DFT results

When Si3Ge5 in P-43m is calculated with PBEsol, the G_VRH is 54.11 GPa, the isotropic Young's modulus in the Voigt–Reuss–Hill (VRH) scheme is 132.0 GPa, the ν (Hill average) is 0.219, the estimated Vickers hardness (empirical correlation) is 8.171 GPa, the longitudinal sound speed in the polycrystalline material is 5.946 km s⁻¹ and the transverse elastic wave velocity in the polycrystal is 3.565 km s⁻¹. We ran MACE-MPA-0 (machine-learned potential) on ordered Na0.75Li0.25NbN2 in R-3m and found that its G_VRH is 74.04 GPa, its isotropic Young's modulus in the Voigt–Reuss–Hill (VRH) scheme is 186.9 GPa, its elastic constant C11 is 337.0 GPa, its elastic constant C12 is 91.89 GPa, its elastic constant C13 is 40.50 GPa and its elastic constant C33 is 207.5 GPa. When Ni2CuSn intermetallic in Ama2 is calculated with MACE-MPA-0 (machine-learned potential), the G_VRH is 52.01 GPa, the isotropic Young's modulus in the Voigt–Reuss–Hill (VRH) scheme is 138.8 GPa, the ν (Hill average) is 0.334, the longitudinal sound speed in the polycrystalline material is 4.737 km s⁻¹, the transverse elastic wave velocity in the polycrystal is 2.363 km s⁻¹ and the θD from the mean sound velocity is 332.7 K. We ran Stillinger-Weber (force field) on wurtzite CdSe in P6_3mc and found that its G_VRH is 31.29 GPa, its isotropic Young's modulus in the Voigt–Reuss–Hill (VRH) scheme is 78.57 GPa, its elastic constant C11 is 97.10 GPa, its elastic constant C12 is 33.84 GPa, its elastic constant C13 is 29.65 GPa and its elastic constant C33 is 101.3 GPa. In experiments on it, the shear modulus is 15.3 GPa, the Young's modulus is 42 GPa, the C11 is 74 GPa (single crystal, 298 K), the C12 is 45.2 GPa (hexagonal, single crystal, constant electric field), the C13 is 39.26 GPa (single crystal, 300 K) and the C33 is 84.3 GPa (hexagonal, single crystal, 298 K). We ran MACE-MPA-0 (machine-learned potential) on Zr4O4TeS3 in R3 and found that its G_VRH is 40.37 GPa, its isotropic Young's modulus in the Voigt–Reuss–Hill (VRH) scheme is 108.6 GPa, its frequency of the highest optical mode at Γ in the computed cell is 504.4 cm⁻¹, its mixing energy relative to ZrOS and ZrOTe in the P213 structure is 37.86 meV/atom, its ν (Hill average) is 0.345 and its longitudinal sound speed in the polycrystalline material is 5.547 km s⁻¹. When CdZn2SeTe2 in P3m1 is calculated with PBEsol, the G_VRH is 20.18 GPa, the isotropic Young's modulus in the Voigt–Reuss–Hill (VRH) scheme is 53.33 GPa, the elastic constant C11 is 78.41 GPa, the elastic constant C12 is 34.08 GPa and the elastic constant C13 is 32.51 GPa. When In2B2AsP3 in Pm is calculated with PBEsol, the G_VRH is 43.56 GPa, the isotropic Young's modulus in the Voigt–Reuss–Hill (VRH) scheme is 111.5 GPa, the ν (Hill average) is 0.280 and the estimated Vickers hardness (empirical correlation) is 6.577 GPa. We ran EAM (force field) on Fe2PtNi intermetallic in Pmmm and found that its G_VRH is 42.66 GPa and its isotropic Young's modulus in the Voigt–Reuss–Hill (VRH) scheme is 117.9 GPa.